Ba2HfOS3 (space group Immm), (010) surface, 12.4 Å film / HSEsol / theoretical smallest direct gap: 2.225 eV
LiSb3O4Cl2 (space group Amm2) / PBEsol+D3 / theoretical smallest direct gap: 2.453 eV
Li3MnO4 (space group Pmn21), F substituting for O (site 1 of 3), 12.5% F / DFT-HSE06 / theoretical largest gap near E$_F$: 3.435 eV / theoretical energy gap between occupied and unoccupied states: 3.435 eV / net μ$_{spin}$ per cell: 5 μ_B / largest atomic spin magnetic moment: 2.500 μ_B
kesterite Cu2ZnGeS4 (space group I-4), Mn substituting for Cu (site 1 of 2), 1 in 8 / DFT-HSE06 (remark: doubtful: the moment doesn't fit the electron count, so bands are partly filled on this k-mesh) / theoretical largest gap near E$_F$: 1.608 eV / theoretical energy gap between occupied and unoccupied states: 0.000 eV / net μ$_{spin}$ per cell: 4.75 μ_B / largest atomic spin magnetic moment: 4.400 μ_B [measured: undoped Cu2ZnGeS4 (I-4): band gap 2.11 eV (10 K, optical transmission)]
As1 Bi1 K5 Rb1 (space group P$\bar{6}$m2) / optB88-vdW (remark: doubtful: it includes the strain energy of another functional's geometry) / enthalpy of mixing ΔH$_{mix}$ from the P$\bar{6}$m2 end members K$_6$AsBi and Rb$_6$AsBi: 17.6 meV/atom
Cr1 N3 Sr2 (space group P$\bar{1}$) / DFT-r2SCAN / theoretical energy gap: 0.9 eV
Al3 Cu8(100) surface (space group C2/m), film 4.0 angstroms in thickness / DFT-PBEsol / surface energy γ: 1.9 J/m2
NiZn6 (space group Cmcm), Cd substituting for Zn (next to 2 Ni and 7 Zn), 1 in 24 / r2SCAN+rVV10 / energy of substitution: 0.2 eV
MgCuAs (space group P3m1), (11-20) surface, 4.1 Å film / AM05 (remark: doubtful: it includes the strain energy of another functional's geometry) / surface energy γ: 0.9 J/m2
Nb2Se (space group P4/nmm), sheet, 1 layer / r2SCAN+D3(BJ) / electronic density of states near the Fermi level (within about 0.2 eV): 0.613 states/eV per atom
ZrGe (space group C2/c) / DFT-PBEsol / atomic volume: 18 Å³/atom
Bi1 Cs1 Na2 (space group Fm$\bar{3}$m) / DFT-PBEsol / atomic volume: 34 Å³/atom
cubic KTaO$_3$ / B3LYP / theoretical largest gap near E$_F$: 3.739 eV / theoretical energy gap between occupied and unoccupied states: 3.739 eV [measured: band gap 3.4 eV]
Ca1 Sb1(10$\bar{1}$0) surface (space group P6$_3$/mmc), film 16.4 angstroms in thickness / DFT-r2SCAN (remark: doubtful: the cells may differ in a second way, such as a distortion that only some of them made, so their differences needn't come from the stated change) / surface energy γ: 0.5 J/m2
Cs2LiIrBr6 (space group P-3m1), (11-20) surface, 7.4 Å film / HISS / electron affinity (EA): 2.6 eV
Mo1 Pt4 W1(110) surface (space group P4/mmm), film 3.9 angstroms in thickness / SCAN+rVV10 / electronic density of states near the Fermi level (within about 0.2 eV): 1.051 states/eV per atom
In2 S1(10$\bar{1}$0) surface (space group P31m), film 17.1 angstroms in thickness / DFT-PBEsol / surface energy γ: 0.3 J/m2
Ga4 Ni3 Y2 Zn1 (space group P$\bar{4}$m2), neutral Ni antisite on the Y site, 30-atom supercell, referenced to the pure elements / DFT-PBEsol / defect formation energy: 3.9 eV
Ba1 O2 Zn1 (space group Cmcm), neutral Zn vacancy, 32 atoms per supercell / r2SCAN+D3(BJ)-ATM / theoretical largest gap near E$_F$: 2.983 eV / theoretical energy gap between occupied and unoccupied states: 0.000 eV
Zr2Ni2In (space group Cmmm) / r2SCAN+rVV10 / ΔE$_f$: -0.5 eV per atom
F8 Mg1 Sb2 (space group C2/m) / SCAN+rVV10 (remark: doubtful) / directionally averaged hole effective mass (harmonic mean): 3.195 m_e
TiNiCu2 (space group P21/m), (010) surface, 5.6 Å film / SevenNet-0 (machine-learned potential) / surface energy γ: 1.5 J/m2
S1 Se1 Te2 Zn4 (space group Pm) / LC-ωPBE / median photon energy of the optical transitions: 10.73 eV
Ag2MnGeS4 (space group I-4), As substituting for S, 1 in 16 / DFT-r2SCAN / net μ$_{spin}$ per cell: 1 μ_B / largest atomic spin magnetic moment: 4.300 μ_B
O1 Sc3 Zr1 (space group Pm$\bar{3}$m), neutral Sc antisite on the Zr site, 35-atom supercell, referenced to the pure elements / DFT-r2SCAN / defect formation energy: -0.2 eV
Al1 Co2 Ni1(100) surface (space group I$\bar{4}$m2), film 3.6 angstroms in thickness / DFT (LDA) / vacuum work function: 4.8 eV
La2 Lu3 O9 Y1 (space group P3m1), S-for-O substitution (site 7 of 9), doped with 2.78% sulfur / HSE03 / theoretical largest gap near E$_F$: 4.645 eV / theoretical energy gap between occupied and unoccupied states: 4.645 eV
C1 Hf4 N2 (space group I$\bar{4}$m2) / DFT-PBEsol / electronic density of states near the Fermi level (within about 0.4 eV): 0.480 states/eV per atom
Ba2 Br1 C1 I1 N2 (space group Cm), As-for-N substitution (site 1 of 2), 1/8 substitution / DFT-HSE06 / theoretical largest gap near E$_F$: 3.712 eV / theoretical energy gap between occupied and unoccupied states: 3.712 eV
La3LuO6 (space group Pm), neutral O vacancy (site 2 of 6), 30-atom cell, from the pure elements / DFT-HSE06 / defect formation energy: 6.7 eV
As6 Mo3 Nb1 (space group Cm), neutral As vacancy (site 4 of 6), 30-atom supercell, referenced to the pure elements / r2SCAN+D3(BJ)-ATM / defect formation energy: 3.1 eV
Ag1 O2 Tl1 (space group R$\bar{3}$m), Au-for-Ag substitution, doped with 6.25% gold / DFT-HSE06 (remark: doubtful) / electronic density of states near the Fermi level (within about 0.4 eV): 0.080 states/eV per atom